First-principles data

* Ga3PAsSb (Imm2, No. 44): LDA calculated band gap 0.30 eV
* germanium monosulfide (R3m, No. 160), (11-20) facet, 5.6 Å film: HSE06@PBE calculated band gap 1.09 eV; vs lab value: bulk GeS (Pnma): band gap 1.6 eV
* ε-indium monoselenide, free-standing 2D crystal, 2 layers: LDA ionization energy 5.85 eV
* Ag3LiCl4 (Pm-3m, No. 221): PW91 calculated band gap 1.08 eV
* ordered Sc2Se0.5S2.5, free-standing 2D crystal: LDA calculated band gap 1.23 eV
* SnTlCsCl6 (F-43m, No. 216): GW (G0W0 from PBE) calculated band gap 4.69 eV
* ordered HfGe0.5Si1.5 (C2, No. 5): PBEsol density of states within about 0.2 eV of the Fermi level 0.304 states/eV per atom
* antiperovskite Ca3PbO (Pm-3m), N substituting for O, 1 in 7: PBEsol lattice constant a 4.812 Å, mean distance from the doped site to its 6 nearest neighbours 2.369 Å, change in volume per atom 0.502 %
* Sn2CdBeP4 (I-4, No. 82): r2SCAN+D3(BJ) (remark: doubtful) static dielectric constant 12.6
* Re3MoS4Te4 (R3m, No. 160): SCAN (remark: doubtful) density of states within about 0.4 eV of the Fermi level 0.247 states/eV per atom
* GeSe2O6 (P21/c, No. 14), (0 1 0) facet, 7.0 Å film: r²SCAN surface energy 0.81 J/m2
* Pb2SnSe2Te (I4/mmm), (110) surface, 9.2 Å film: LDA mean distance to the nearest neighbour 2.946 Å, distance between the film's outermost nuclei 6.090 Å, shortest distance between two atoms 2.892 Å
* BaPCl (Cc, No. 9): PBE calculated smallest direct gap 0.693 eV
* ordered Ge0.5Si0.5O2 (Cmmm, No. 65), (1 0 0) facet, 6.1 Å film: HSE06@PBE calculated band gap 5.24 eV
* ordered MgS0.2Se0.6Te0.2 (Imm2, No. 44), (1 0 0) facet, 6.4 Å film: PBE ionization energy 5.35 eV
* PtWS3Te (P3m1, No. 156), Pt_i^{0} center, 24-atom cell: rev-vdW-DF2 largest shift of a host atom 0.970 Å
* PtMn (P4/mmm), (101) surface, 8.9 Å film: LDA (remark: not the ground state) net magnetic moment 2.19 μB/atom
* ordered Mg0.25Cd0.25Zn0.5O (P3m1, No. 156), (11-20) facet, 4.9 Å film: SevenNet-l3i5 (machine-learned potential) surface energy 0.88 J/m2
* MgCuSn (F-43m), (110) surface, 8.8 Å film: PBE surface energy 0.87 J/m2
* WGeSi (I4mm, No. 107), Cr_W center, 1 in 9: PET-OMat-S (machine-learned potential) substitution energy 0.18 eV
* dizirconium silicide (I4/mcm, No. 140), As_Si center, 1 in 8: PBE (remark: doubtful: it includes the strain energy of another functional's geometry) substitution energy -0.56 eV
* HfNI, neutral N vacancy in a sheet, under -2% of biaxial strain in its plane, 24-atom cell: PBEsol height between the outermost atoms 6.967 Å, mean outward shift of the defect site's first shell of neighbours 0.021 Å, largest shift of a host atom 0.076 Å
* rock-salt lead sulfide, (0 0 1) facet, 8.8 Å film: PBEsol mean distance to the nearest neighbour 2.850 Å, distance between the film's outermost nuclei 5.726 Å, shortest distance between two atoms 2.838 Å
* C54 titanium disilicide (Fddd, No. 70), (0 0 1) facet, 10.7 Å film: PBE work function 3.68 eV; vs lab value: TiSi2 (Fddd): work function 3.95 eV
* Sn3Ge5S4Se4 (Pm), sheet, 1 layer: PBE0@PBE (remark: doubtful) ionization energy 5.36 eV
* indium phosphide, (110) thin film, about 10 Å thick, with N for the outermost P: PBE+D4 electron affinity 4.59 eV
* TiGeSi (Fdd2, No. 43), (0 1 0) facet, 6.5 Å film: PBEsol work function 4.03 eV
* orthorhombic palladium diselenide (Pbca, No. 61), Se_Pd^{0} center, 24-atom cell: rVV10 mean outward shift of the defect site's first shell of neighbours 0.148 Å, largest shift of a host atom 0.151 Å
* Janus SnSSe, free-standing 2D crystal, 3 layers: LDA (remark: doubtful) ionization energy 6.78 eV
* Si5C3Ge2 (C2), (100) surface, 7.6 Å film: LDA (remark: doubtful: the gap is so narrow that the bands may be crossed or inverted) calculated smallest direct gap 0.280 eV
* ScInN2 (P3m1), (11-20) surface, 5.3 Å film: PBE electron affinity 3.44 eV
* gallium arsenide, (1 1 0) facet, 18.1 Å film: RPBE ionization energy 4.80 eV; vs lab value: ionisation energy 5.47 eV ((110) face)